## B3 zinc oxide, Ge-on-Zn substitution, 1 in 16
SCAN+rVV10 results
calculated maximum bandgap in the neighbourhood of the Fermi energy: 0.677 eV
calculated E_gap (HOMO-LUMO): 0.451 eV
experiment: undoped ZnO (zinc blende, F-43m): band gap 3.27 eV

## K4MnCl6 in Im-3m, Br substituting for Cl, 1 in 18
DD-r2SCANH results
calculated maximum bandgap in the neighbourhood of the Fermi energy: 6.791 eV
calculated E_gap (HOMO-LUMO): 6.791 eV
total magnetization of the cell: 15 Bohr magnetons
maximum local spin moment: 4.688 Bohr magnetons

## β-indium monoselenide
DFT-LDA results
calculated maximum bandgap in the neighbourhood of the Fermi energy: 0.231 eV
calculated E_gap (HOMO-LUMO): 0.231 eV
experiment: band gap 1.34 eV (single crystal, 17 K, optical absorption edge)

## monoclinic BaP₃ in C2/m
MS-B86bl results
calculated maximum bandgap in the neighbourhood of the Fermi energy: 0.882 eV
calculated E_gap (HOMO-LUMO): 0.882 eV

## alpha-PbO2-type germania, vanadium-on-Ge substitution, 1 in 8
r2SCAN meta-GGA results
calculated maximum bandgap in the neighbourhood of the Fermi energy: 1.303 eV
calculated E_gap (HOMO-LUMO): 0.718 eV
experiment: undoped GeO2 (rutile, P42/mnm): band gap 4.68 eV

## Y2ZrO5 in C2/c
DD-r2SCANH results
calculated maximum bandgap in the neighbourhood of the Fermi energy: 7.064 eV
calculated E_gap (HOMO-LUMO): 7.064 eV

## Bi2Al4O9 in Pbam, Ge substituting for Bi, 1 in 4
DD-PBE0 results
calculated maximum bandgap in the neighbourhood of the Fermi energy: 2.767 eV
calculated E_gap (HOMO-LUMO): 2.767 eV
total magnetization of the cell: 1 Bohr magnetons
maximum local spin moment: 0.179 Bohr magnetons

## CsCuS4 in P212121, Ag substituting for Cu, 12.5% Ag
DFT (PBEsol) results
calculated maximum bandgap in the neighbourhood of the Fermi energy: 1.676 eV
calculated E_gap (HOMO-LUMO): 1.676 eV

## triclinic CdGe₂O₅ in P-1, Cu-on-Cd substitution, 1 in 4
HSE12 results
calculated maximum bandgap in the neighbourhood of the Fermi energy: 4.283 eV
calculated E_gap (HOMO-LUMO): 4.283 eV
total magnetization of the cell: 1 Bohr magnetons
maximum local spin moment: 0.813 Bohr magnetons

## Pd₂GeO₆, free-standing 2D crystal
SCAN+rVV10 results
calculated maximum bandgap in the neighbourhood of the Fermi energy: 2.046 eV
calculated E_gap (HOMO-LUMO): 2.046 eV

## rhombohedral Te₄O₉ in R-3, Cd-on-Te substitution (6-fold site), 1 in 8
HSE06+D3(BJ) results
remark: doubtful: a missing or small moment may come from starting with too little spin, or none
calculated maximum bandgap in the neighbourhood of the Fermi energy: 2.695 eV
calculated E_gap (HOMO-LUMO): 0.000 eV

## Ca2FeSbO6 in P21/c, neutral Fe vacancy, 40-atom cell
HSE06 hybrid DFT results
remark: not the ground state
calculated maximum bandgap in the neighbourhood of the Fermi energy: 1.173 eV
calculated E_gap (HOMO-LUMO): 1.173 eV
total magnetization of the cell: 12 Bohr magnetons
maximum local spin moment: 4.182 Bohr magnetons